Computed values

2H-SiC [P63mc], As substituting for C, 1 in 24 / PBEsol+D3(BJ) (remark: doubtful: it includes the strain energy of another functional's geometry) / substitution energy: 4.11 eV
GaAlP2 [P3m1], (11-20) surface, 7.8 Å film / HSE06@PBE / electron affinity: 3.64 eV
GaAlPAs [P3m1], (11-20) surface, 5.9 Å film / DFT (PBEsol) / ionization energy: 5.50 eV
ordered Sn0.5Ge0.5O2(100) surface [Pmn21], 7.7 Å thick film / PBEsol+D3(BJ) / electron affinity: 6.30 eV
Al [Fm-3m], (111) surface, 11.7 Å film / DFT (PBE) / mean distance to the nearest neighbour: 2.858 Å / distance between the film's outermost nuclei: 9.434 Å / shortest distance between two atoms: 2.858 Å
ZnTa3Ga [Cmmm] / PET-OMat-S (machine-learned potential) / volume: 16.7 Å³/atom
MoRu7 [Cmm2], neutral Ru vacancy (site 4 of 4), 32 atoms/cell / DFT (PBE) / density of states within about 0.4 eV of the Fermi level: 0.934 states/eV per atom
quaternary Heusler VFeCoAl [F-43m], (110) surface, 8.0 Å film / r2SCAN meta-GGA (remark: doubtful) / density of states within about 0.2 eV of the Fermi level: 0.701 states/eV per atom / spin polarisation near the Fermi level: -12.50 % / largest spin moment on one atom: 2.160 μB
GaS [R-3m] / r²SCAN+D3(BJ) / volume: 21.7 Å³/atom; vs lab value: GaS (P63/mmc): volume = 21.57 Å³/atom (diffraction)
InS [P63/mmc], sheet, 4-layer / PBE+D3(BJ) / ionization energy: 5.90 eV
SrCaPBr(110) surface [P4/mmm], 12.3 Å thick film / DFT (PBE) / surface energy: 0.35 J/m2
Si3GeN4O2 [P1] / DFT (PBE) / calculated band gap: 4.09 eV
PtGa2 [I4/mmm], Zn on the Ga site, doped with 25% zinc and biaxially strained by -0.8% in the (001) plane / DFT (PBEsol) / density of states within about 0.4 eV of the Fermi level: 0.359 states/eV per atom
rock-salt KCl [Fm-3m], Te substituting for Cl, 1 in 16 / PET-OMat-S+D3(BJ) (machine-learned potential) / substitution energy: 3.99 eV
tetradymite (Bi2Te2S), sheet, layer count 1 / PBE+D3(BJ) / cleavage energy: 0.42 J/m2
α-SnO [P4/nmm], neutral O vacancy, under +0.5% of biaxial strain in the (001) plane, 32-atom cell, O-rich / r2SCAN meta-GGA (remark: doubtful: it includes the strain energy of another functional's geometry) / formation energy: 4.26 eV
CdZnSSe [P3m1], Cu on the Zn site (site 3 of 3), 1 out of 9 / DFT (PBE) (remark: doubtful: it includes the strain energy of another functional's geometry) / substitution energy: 1.80 eV
beta-GaN(110) surface, 9.6 Å thick film / DFT (PBE) / electron affinity: 4.29 eV; vs lab value: GaN (P63mc): electron affinity = 4.1 eV (n-type)
Au / RPBE / bulk modulus: 113 GPa; vs lab value: bulk modulus = 165 GPa (typical value)
YPaO4(110) surface [I41/amd], 5.7 Å thick film / r2SCAN meta-GGA / electron affinity: 1.47 eV
Ni3Fe(100) surface [I4/mmm], 5.2 Å thick film / DFT (PBEsol) / surface energy: 2.72 J/m2
In5GaAs5Sb [P3m1], neutral In vacancy (site 1 of 5), 48 atoms/cell / DFT (PBEsol) (remark: doubtful: the moment doesn't fit the electron count, so bands are partly filled on this k-mesh) / net spin moment of the cell: 0.724 μB / largest spin moment on one atom: 0.048 μB
MnBi2Te4 [R-3m], sheet, 1 layer / optB88-vdW / cleavage energy: 0.33 J/m2
B2 NiMn(110) surface, 8.1 Å thick film / revPBE / density of states within about 0.2 eV of the Fermi level: 0.607 states/eV per atom / spin polarisation near the Fermi level: -29.72 % / largest spin moment on one atom: 3.762 μB
Ge6SiC [P3m1], (11-20) surface, 5.7 Å film / DFT-LDA / work function: 4.69 eV
MnCr2O4 [I41md] / vdW-DF-cx / calculated widest gap near the Fermi level: 1.061 eV / calculated gap between filled and empty levels: 1.061 eV; vs lab value: MnCr2O4 (Fd-3m): band gap = 2.5 eV (single crystal, 10 K, optical conductivity onset from reflectivity)
Na3SbSeS3 [R3m] / DFT (PBE) / formation energy: -0.76 eV/atom
monoclinic InGaO3 [C2/m], (001) surface, 17.9 Å film / DFT-LDA / electron affinity: 6.52 eV
Y2CoGa8 [P4/mmm], In on the Ga site (site 3 of 3), 6.25% In doping / DFT (PBEsol) / density of states within about 0.4 eV of the Fermi level: 0.322 states/eV per atom
SrCaSi(001) surface [Pnma], 9.0 Å thick film / DFT (PBEsol) / surface energy: 0.69 J/m2
ordered Si0.625Ge0.375 [P-43m] / DFT (PBEsol) / volume: 21.1 Å³/atom
15R-ZnS, neutral S vacancy (site 3 of 5), sulfur-rich, 40 atoms/cell / PET-MAD-S 1.6 (machine-learned potential) / formation energy: 4.03 eV